How well do first-principles methods describe orthorhombic TlNO3?

Formation energy. Calculations give -0.593 eV/atom with DFT (r2SCAN). In the lab it is -58.01 kcal/mol, or -0.5031 eV/atom (formation enthalpy, 298 K).

Density. Calculations give 5.87 g/cm³ with DFT (r2SCAN). Experiment gives 5556 kg/m³, or 5.556 g/cm³ (294 K), 5.55 g/cm³ (288 to 298 K), 5.8 g/cm³ (298 K) and 5.5 g/cm³ (specific gravity).

Volume. Calculations give 15.06 Å³/atom with DFT (r2SCAN). Measurements give 15.61 Å³/atom (300 K, diffraction).